Simulation summary

| Crystal | Space group | Case | Theory | Remark | Result | experiment |
|---|---|---|---|---|---|---|
| tetragonal ordered Sr₀.₅Ba₀.₅HfO₃ | P4/mmm | - | r2SCAN meta-GGA | doubtful | hole conductivity effective mass (directional harmonic mean) 1.300 mₑ | - |
| trigonal ordered ReSSe₀.₅Te₀.₅ | P3m1 | - | PBE+D3(BJ) | - | density 9.243 g/cm3; average nearest-neighbor distance 2.488 angstrom; unit cell dimension a 3.262 angstrom; c-axis lattice parameter 12.54 angstrom; mean distance d_avg of the 6 nearest atoms from the Re site 2.512 angstrom | - |
| trigonal LaYGa₂O₆ | P-3m1 | - | DFT (PBE) | - | electron band mass 0.37 mₑ | - |
| tetragonal CuFe₂Co₂Ni₇ | P-4m2 | shear strain of +1.12% between the [110] and [001] directions | DFT (PBEsol) | - | magnetization M 1.0 μB per atom | - |
| SrTiO3 | P4mm | - | rigid-ion Morse (force field) | doubtful | frequency of the lowest Γ-point optical mode (negative values denote imaginary frequencies) 169.2 cm^-1 | - |
| monoclinic Si₂GeN₄ | P2₁/m | - | HSE06@PBE | - | theoretical lowest direct band-gap energy E_dir 5.133 eV | - |
| monoclinic La₅YO₉ | Cm | -2.4% biaxial strain parallel to (010) | DFT (PBEsol) | - | electron band mass 1.32 mₑ | - |
| Li2P3 | C2/m | at 4.5 GPa | PBE+D3(BJ) | - | volume 16 Å^3/atom | - |
| cubic K₈SeO₃ | Pm-3m | - | DFT (PBEsol) | doubtful: it includes the strain energy of another functional's geometry | enthalpy of formation -1.0 eV atom⁻¹ | - |
| monoclinic HfPtSe₄ | P2/m | +0.8% biaxial strain parallel to (100) | optB88-vdW | doubtful: the gap is so narrow that the bands may be crossed or inverted | theoretical lowest direct band-gap energy E_dir 0.517 eV | - |
| CdCo3O4 | Pm-3m | - | DFT (PBEsol) | not the ground state | volume 10 Å^3/atom | - |
| rhombohedral La₃Ni₂ | R-3 | - | BLYP | - | volume 27 Å^3/atom | - |
| orthorhombic KNbO₃ | Amm2 | - | PET-MAD-S 1.6 (machine-learned potential) | - | volume 13 Å^3/atom | volume = 12.94 Å³/atom (diffraction) |
| rhombohedral Sr₄PtO₆ | R-3c | +2% [1-100] uniaxial strain | DFT (PBEsol) | doubtful | hole conductivity effective mass (directional harmonic mean) 2.931 mₑ | - |
| 1T-NbSe2 | P-3m1 | -3% biaxial strain in the (0001) plane, other dimensions held | PBE+D3(BJ) | - | theoretical bandgap 0.0 eV | unstrained NbSe2 (2H, P63/mmc): band gap = 0 eV (a metal, no gap) |
| trigonal HfWN₂ | P3m1 | - | SevenNet-0 (machine-learned potential) | - | volume 11 Å^3/atom | - |